First-principles data

We ran optB86b-vdW on Cu (Fm-3m) and found that its cell volume per atom is 11.7 Å³ per atom. In experiments on it, the volume is 11.50 Å³/atom (diffraction).
We ran DFT-PBEsol on CdHgTe2 (R3m) (remark: without LO-TO splitting) and found that its highest phonon wavenumber at q = 0 (without LO–TO splitting) is 144 cm-1.
When B3N4Sc (Imm2) (at 3 GPa) is calculated with hybrid DFT (HSE06), the theoretical minimum direct band gap is 3.132 eV.
We ran CHGNet 0.3.0 (machine-learned potential) on spinel MgO4Rh2 and found that its bulk modulus K is 136 GPa.